First-principles data

## Sc2Be3Ga (R-3m)
r2SCAN results
net magnetic moment μ: 0.09 μ_B/atom

## BaFeAlO4 (P63)
r2SCAN+U results
net magnetic moment μ: 0.00 μ_B/atom

## Gd2Pd5S8 (P-4m2)
r2SCAN results
net magnetic moment μ: 0.00 μ_B/atom

## Fe2Co3RuGe2 (P-4m2)
r2SCAN results
net magnetic moment μ: 1.38 μ_B/atom

## Sc2TiSi (I-4)
r2SCAN results
net magnetic moment μ: 0.00 μ_B/atom

## KLaO2 (R-3m)
r2SCAN+U results
net magnetic moment μ: 0.00 μ_B/atom

## CsNi(CN)2 (C2/m)
r2SCAN results
remark: the magnetic order is undecided
net magnetic moment μ: 0.17 μ_B/atom

## Li2Mg(CO3)2 (C2/m)
HSE06 results
net magnetic moment μ: 0.00 μ_B/atom

## BaZnF4 (Cmc21)
PBE0 results
net magnetic moment μ: 0.00 μ_B/atom

## TmOCl (P4/nmm)
PBE results
remark: 4f moments left out
net magnetic moment μ: 0.00 μ_B/atom

## CuCd2GaSe4 (I-42m)
r2SCANh results
net magnetic moment μ: 0.00 μ_B/atom

## SmO(OH) (P2_1/m)
vdW-DF-cx results
remark: 4f moments left out
net magnetic moment μ: 0.00 μ_B/atom

## C14 FeBe2
PBE results
net magnetic moment μ: 0.60 μ_B/atom
measured: saturation moment per atom 0.65 μB (magnetization)

## Cs2TeO3 (P321)
r2SCAN+rVV10 results
net magnetic moment μ: 0.00 μ_B/atom

## Mn5Rh4Te5 (I-4)
r2SCAN results
net magnetic moment μ: 1.52 μ_B/atom

## EuIr3P (P4/nmm)
r2SCAN results
net magnetic moment μ: 1.23 μ_B/atom